DFT results

## Rh$_3$Te$_8$ [R$\bar{3}$, #148]
DFT (r2SCAN) results
V/N: 25.0 Å^3/atom

## LiCrSi2O6 [C2/c]
r2SCAN+U results
V/N: 10.2 Å^3/atom
observed: volume = 10.15 Å³/atom (335 K, diffraction)

## ThCo$_2$GeSi [I4mm, #107]
DFT (r2SCAN) results
site magnetic moment (max.): 0.91 μB
μ_0M_s: 0.23 T
magnitude of the spin polarisation of the Fermi-level density of states: 1 %
E(lowest non-FM order) − E(FM): 8 meV per magnetic atom

## Ta3Ni4Sn4 [I-42m]
DFT (r2SCAN) results
formation energy per atom: -0.18 eV/atom

## F–Si(O)–Si(O)(O)–H dimers at −1% strain
DFT (PBE) results
ΔE(strain + steric): 1.90 eV per dimer
electron removal energy: 5.42 eV

## Ba$_2$InO$_3$F [P4/nmm, #129]
DFT (r2SCAN) results
magnetic moment: 0.00 μB per atom

## antimony in copper at −0.5 GPa and 400 °C
Our DFT code (LDA) results
remark: positive pressure is hydrostatic tension
vacancy–solute binding energy: 0.600 eV
solute-induced relaxation volume: 11.0 Å3
activation energy of diffusion of the solute: 1.69 eV
log base 10 of the solute diffusivity in square centimeters per second: -14.65

## TiNbC$_2$ [R$\bar{3}$m, #166]
DFT (r2SCAN) results
V/N: 10.7 Å^3/atom

## dolomite-type BaTi(BO3)2 [R-3]
r2SCAN+rVV10 results
closest approach in energy of the next band to the lowest conduction band in the vicinity of the CBM: 0.26 eV
smallest separation ΔE$_{min}$ to the next band for near-edge hole states: 0.28 eV

## ordered Ga$_{1.5}$Al$_{0.5}$O$_3$ [Pna2$_1$, #33]
DFT (r2SCAN) results
magnetic moment: 0.00 μB per atom

## CaAgAs [P4/nmm]
DFT (r2SCAN) results
V/N: 21.9 Å^3/atom
observed: CaAgAs (P-62m): volume = 21.32 Å³/atom (diffraction)

## Na$_3$YBr$_6$ [Fddd, #70]
two-component LDA results
positron bulk lifetime τ$_b$: 288 ps

## NbN/1.4 nm HfO$_2$/0.8 nm SiO$_2$ gate stack with 1 Sc in the cap plane, 3 N in the oxygen plane, 4 W in the contact plane and 4 C in the second plane
VASP (PBE) results
V$_{GS}$(th): 0.289 V
log10 of the gate leakage J$_{leak}$: -2.63 A/cm²
channel sheet density N$_s$: 6.09 10¹²/cm²
effective work function of the gate electrode (Φ$_m$,eff): 4.49 eV

## Li$_2$Mg$_3$F$_8$ [C2/m, #12]
DFT (r2SCAN) results
formation energy per atom: -3.60 eV/atom

## SiCl$_4$ at a temperature of 450 °C
PySCF (B3LYP, small basis) results
E$_{TS}$ on oxide: 0.84 eV
surface reaction energy on oxide: -0.35 eV
log10 of the selectivity toward oxide: -1.55

## Cu2HfGeS4 [Cm]
DFT (r2SCAN) results
formation energy per atom: -0.82 eV/atom

## Rh$_3$In$_4$Ge$_3$ [R$\bar{3}$m, #166]
DFT (r2SCAN) results
formation energy per atom: -0.39 eV/atom

## GaSe, doped with 10^17.4 cm⁻³ Cd, grown at 750 °C with anion share 1
HSE06 defect energies in mass action results
remark: in holes, at the solubility limit
log10 doping limit (cm⁻³): 15.64

## LaNiGe [P4/nmm, #129]
DFT (r2SCAN) results
magnetic moment: 0.00 μB per atom

## TaON(01$\bar{1}$2) [R$\bar{3}$m, #166]
r2SCAN+D4 results
ionization energy: 6.51 eV

## PdPb2 [I4/mcm], (211) surface
r2SCAN+rVV10 results
E$_{vac}$ − E$_F$: 4.08 eV

## CsErS$_2$ [R$\bar{3}$m, #166], H at an interstitial site ($\mathrm{H_{i}}$)
r2SCAN+rVV10, against HSE06's band edges results
remark: 4f levels left out
min(E$_T$ − E$_V$, E$_C$ − E$_T$) for the deepest defect level: 1.00 eV
E$_C$ − E$_D$: 1.00 eV
acceptor CTL w.r.t. VBM: 1.99 eV

## ThSi [Cmcm], (131) surface
DFT (PBE) results
surface energy γ: 1.26 J m-2

## GaAlS$_3$ [C2/m, #12]
HSE06+D3 results
V/N: 18.2 Å^3/atom